First-principles data

Compound  Symmetry  Case  Functional  Remark  Result  expt.
BeSnAsP  Cc  -  r²SCAN+rVV10  -  shear modulus 51 GPa; Young's modulus E 125 GPa  -
Ag2In2TeS3  C2  -  HSE06 hybrid DFT  -  theoretical bandgap energy 1.3 eV  -
silicon monoselenide (SiSe)  Cmc21  -  evGW0  -  theoretical bandgap energy 1.7 eV  -
Al3Co14Pr2  R-3m  (10-11)-oriented surface  r2SCAN meta-GGA  -  γ_surf 1.6 J/m^2  -
Ga2Mg2S5  P-3m1  -  DD-RSH-CAM with spin-orbit coupling  -  theoretical bandgap energy 3.0 eV  -
Tb2Ir2Ga  C2/c  (11-1) surface  r2SCAN meta-GGA  -  workfunction 3.4 eV  -
BiSn2Sr5  I4/mcm  (001)-oriented surface  DFT (PBEsol)  -  workfunction 3.4 eV  -
Nd3NSe3  Pnma  (101) surface  r²SCAN+D4  -  γ_surf 0.6 J/m^2  -
PtRh  R-3m  (10-11)-oriented surface  r2SCAN meta-GGA  -  γ_surf 2.3 J/m^2  -
TiRbSe2  R-3m  -  r²SCAN+rVV10  -  density 4.84 g/cm3; energy above the convex hull of competing phases 47 meV/atom; cohesive energy (E_coh) 4.19 eV atom⁻¹; total density of states (TDOS) at EF 0.30 per eV per atom  -
manganese metasilicate (MnSiO3)  C2/c  -  r²SCAN+U  -  density 3.75 g/cm3; energy above the convex hull of competing phases 5 meV/atom  MnSiO3 (triclinic, P-1): density = 3.71 g/cm³
HfP2O6F2  P-3m1  -  HSE06 hybrid DFT  -  theoretical bandgap energy 6.7 eV  -
MoBi15Lu16O48  R3  -  r2SCAN meta-GGA  the magnetic order is undecided  magnetic moment 0.0 μ_B/atom  -
Fe2Co2Ge  R-3m  (11-20) surface  r2SCAN meta-GGA  -  workfunction 4.8 eV  -
BaLaCuS3  Cmcm  -  r2SCAN meta-GGA  -  heat of formation -2.0 eV atom⁻¹  -
Ni3O4  Cmmm  -  r²SCAN+U  -  bulk modulus B 165 GPa  -
Pd6ThNd  P4/mmm  -  r2SCAN meta-GGA  4f levels left out  theoretical bandgap energy 0.0 eV  -
Ni3CuO6  Cmmm  -  r2SCAN meta-GGA  -  elongation of the equilibrium crystal shape 1.06  -
W3MoSe8  P-6m2  P on Se's site  r²SCAN+rVV10, against HSE06's band edges  -  acceptor ionization energy 0.08 eV; deepest defect level measured from the nearest band edge 0.08 eV  -
Sr2H2Te  I4/mmm  -  an estimate of Ce³⁺'s light (r²SCAN+U ΔSCF and a learned potential's force constants)  -  estimated Ce³⁺ Stokes shift 0.17 eV; est. emission FWHM per band (Ce³⁺ doublet, 300 K) 190 meV  -
Ru2ULa2  C2/c  -  r2SCAN meta-GGA  -  heat of formation -0.4 eV atom⁻¹  -
Cd2Cu2Ba2S5  C2/m  -  r2SCAN meta-GGA  -  density 5.27 g/cm3; energy above the convex hull of competing phases 78 meV/atom; cohesive energy (E_coh) 3.79 eV atom⁻¹  -
SnGe2O6  P-31m  -  r²SCAN+rVV10  -  heat of formation -1.9 eV atom⁻¹  -
rhombohedral aluminium carbide  R-3m  -  revTPSS  -  cell volume per atom 12 Å³/atom  volume = 11.42 Å³/atom (diffraction)